First-principles data

tetragonal Ta4WRu (P4/mmm, no. 123); r2SCAN; calculated band gap 0.0 eV
Cr3Si-type Mo3Pt; HSE06; calculated band gap 0.0 eV [measured: band gap 0 eV (A15, a metal, no gap)]
orthorhombic LiNaTaNbSe6 (Amm2, no. 38), 2/2 superlattice; r2SCAN; calculated band gap 1.0 eV
orthorhombic Ti6SnGeN2 (Amm2, no. 38), 1/1 superlattice; HSE06; calculated band gap 0.0 eV
tetragonal Ti2W4MnCo (P-4m2, no. 115), 1/1 superlattice; r2SCAN; calculated band gap 0.0 eV
trigonal AgLaPt2Al2 (P-3m1, no. 164); N12; calculated band gap 0.0 eV
Nb3Tl (Pm-3n); SG4; calculated band gap 0.0 eV [measured: band gap 0 eV (A15, a metal, no gap)]
trigonal AGS (P3m1, no. 156); r2SCAN; calculated band gap 1.2 eV [measured: AgGaS2 (I-42d): band gap 2.6 eV]
Po2Bi2S, 2D sheet, parallel bilayer, Po-on-Bi stacking; HSE12; calculated band gap 0.9 eV
chalcopyrite magnesium silicon diphosphide; PBEsol; calculated band gap 1.1 eV [measured: band gap 2.34 eV (chalcopyrite, UV-vis-NIR transmittance)]
monoclinic barium dicarbide (C2/m, no. 12); rSCAN; calculated band gap 2.5 eV
tetragonal ordered InSe0.5S0.5 (P4/mmm, no. 123), 3/3 superlattice; HSE12s; calculated band gap 0.0 eV